Simulation summary

[GGA-PBEsol] Ag2ZnGeTe4 (I-42m) (remark: without LO-TO splitting): highest Γ-point phonon frequency = 217 cm-1
[r²SCAN] Mg2Zn2STe3 (Pmm2): atomic volume = 28.4 Å³ per atom
[GGA-PBEsol] hexagonal Ba2Ga3Si (P6/mmm, No. 191), under biaxial strain of -2% in the (11-20) plane: average DOS within approximately ±0.4 eV of the Fermi level = 0.518 states/eV per atom, total energy per atom referenced to zero strain = 7.224 meV per atom, average in-plane stress (tensile positive) = -2.267 GPa
[GGA-PBEsol] SrSnHgO2I2 (Cm): atomic volume = 24.7 Å³ per atom
[GGA-PBEsol] LiCu2VSeS3 (Cm) (remark: doubtful): direction-averaged hole mass mh (harmonic mean) = 0.781 m_e
[r²SCAN] trigonal Mg2N2Sr (P-3m1, No. 164), -0.75% [1-100] uniaxial strain: total energy per atom referenced to zero strain = 0.491 meV per atom, uniaxial stress (tension positive) = -1.344 GPa
[r²SCAN] triclinic AlGaNP (P1, No. 1), +2.25% [100] uniaxial strain (remark: without LO-TO splitting): highest Γ-point phonon frequency = 672 cm-1
[SevenNet-l3i5 (machine-learned potential)] tetragonal AlB4N5 (I-4m2, No. 119): heat of formation = -1.06 eV per atom
[r²SCAN] orthorhombic FeLaMnSi2 (F222, No. 22) (remark: doubtful): average DOS within approximately ±0.4 eV of the Fermi level = 0.567 states/eV per atom, spin polarisation near the Fermi level = 30.54 %, maximum zone-centre vibrational frequency of the computational cell = 372.7 cm-1, largest on-site spin moment = 3.555 Bohr magnetons
[r²SCAN] hexagonal Bi2PtZr6 (P-62m, No. 189): calculated band-gap energy = 0.00 eV
[rev-vdW-DF2] trigonal CInNbTa (P-3m1, No. 164): heat of formation = -0.47 eV per atom
[HSE] trigonal Al5InSb6 (P3m1, No. 156), same cell size and shape as InGa5Sb6: calculated band-gap energy = 1.24 eV
[GGA-PBEsol] CsKLiSb (R3m) (remark: doubtful: two programs disagree under PBEsol): atomic volume = 40.5 Å³ per atom
[CHGNet 0.3.0 (machine-learned potential)] CrB-type BTa: atomic volume = 11.4 Å³ per atom [measured: volume = 11.21 Å³/atom (diffraction)]
[PET-OMat-S (machine-learned potential)] orthorhombic ordered Mg0.2Cd0.8S (Imm2, No. 44): heat of formation = -0.80 eV per atom
[LDA] HgGaAsS (R3m) (remark: without LO-TO splitting): highest Γ-point phonon frequency = 327 cm-1